Computed values

SrZrN$_2$ (space group I$\bar{4}$2d) by HSE06 → calculated E$_g$ (direct) 3.40 eV
BaVCl3 (space group P21/m) by r2SCAN+U → calculated E$_g$ (direct) 1.61 eV
NaLiO (space group P$\bar{4}$3m) by HSE06 → calculated E$_g$ (direct) 4.68 eV
1:2 ordered perovskite Ba$_3$MgNb$_2$O$_9$ by r2SCAN → calculated E$_g$ (direct) 3.50 eV
CsCrBr$_2$Cl (space group Cc) by r2SCAN+U → calculated E$_g$ (direct) 1.09 eV
CsNaPbTe$_2$ (space group I$\bar{4}$m2) by HSE06 → calculated E$_g$ (direct) 1.46 eV
Ag$_2$SnSe$_3$ (space group Cmc2$_1$) by HSE06 → calculated E$_g$ (direct) 0.69 eV
Mg5SiAs2 (space group I-4m2) by HSE06 → calculated E$_g$ (direct) 1.50 eV
PbNi$_2$F$_6$ (space group R32) by r2SCAN → calculated E$_g$ (direct) 3.12 eV
Pb$_2$SnF$_6$ (space group P$\bar{1}$) by PBE → calculated E$_g$ (direct) 3.60 eV
NaOH (space group P4mm) by HSE06 → calculated E$_g$ (direct) 4.98 eV
Mg3SiSe4Cl2 (space group Pnma) by HSE06 → calculated E$_g$ (direct) 3.80 eV
Ba$_7$Gd$_2$O$_{10}$ (space group R$\bar{3}$m) by HSE06 → calculated E$_g$ (direct) 3.38 eV, crystal density 6.55 g/cc
LaLu2O3F3 (space group Cm) by HSE06 → calculated E$_g$ (direct) 6.34 eV, crystal density 8.02 g/cc, energy relative to competing phases 67 meV/atom
Hf(SeO$_3$)$_2$ (space group P$\bar{3}$) by PBE → calculated E$_g$ (direct) 4.42 eV
OsAsS (space group Fdd2) by HSE06 → calculated E$_g$ (direct) 1.67 eV
CaBeF$_4$ (space group I4$_1$/amd) by PBE → calculated E$_g$ (direct) 7.90 eV
CdSeO$_4$ (space group Cmcm) by HSE06 → calculated E$_g$ (direct) 4.32 eV
BaGa$_2$Se$_4$ (space group I422) by HSE06 → calculated E$_g$ (direct) 3.11 eV
LuThO$_2$N (space group P3m1) by HSE06 → calculated E$_g$ (direct) 4.38 eV, crystal density 10.12 g/cc
CsAuF$_4$ (space group Immm) by HSE06 → calculated E$_g$ (direct) 4.76 eV
K$_2$Hg$_3$Te$_4$ (space group C222) by HSEsol → calculated E$_g$ (direct) 0.88 eV, crystal density 6.43 g/cc, energy relative to competing phases 70 meV/atom
Ba$_2$MgH$_6$ (space group P$\bar{3}$m1) by HSE06 → calculated E$_g$ (direct) 3.98 eV, crystal density 4.01 g/cc, energy relative to competing phases -21 meV/atom
HgWO4 (space group C2/c) by r2SCANh → calculated E$_g$ (direct) 3.88 eV, crystal density 9.14 g/cc, energy relative to competing phases -38 meV/atom [experiment: density 9.212 g/cm³ (monoclinic)]
Mn$_7$S$_2$Cl$_{10}$ (space group C2/m) by r2SCAN+U → calculated E$_g$ (direct) 3.48 eV
Sr$_2$ZnO$_2$Cl$_2$ (space group I4/mmm) by HSEsol → calculated E$_g$ (direct) 5.03 eV, crystal density 4.67 g/cc, energy relative to competing phases 10 meV/atom
Mg$_3$B$_2$N$_4$ (space group P4$_2$/mcm) by HSE06 → calculated E$_g$ (direct) 3.64 eV
LiCaC$_2$N (space group Cm) by HSE06 → calculated E$_g$ (direct) 3.49 eV
SrTiN$_2$ (space group P4/nmm) by r2SCAN → calculated E$_g$ (direct) 1.18 eV [experiment: band gap 1.63 eV (polycrystal, optical absorption edge)]
CsCoO(BO3) (space group P1) by r2SCAN+U → calculated E$_g$ (direct) 1.71 eV
Ca$_2$MnO$_2$(OH)$_3$ (space group P$\bar{1}$) by HSE06 → calculated E$_g$ (direct) 4.26 eV, crystal density 2.86 g/cc
gamma-Ag$_3$SI by HSE06 → calculated E$_g$ (direct) 2.00 eV [experiment: Ag3SI (α, Im-3m): optical gap 1.47 eV (298 K, quenched, photoacoustic spectroscopy)]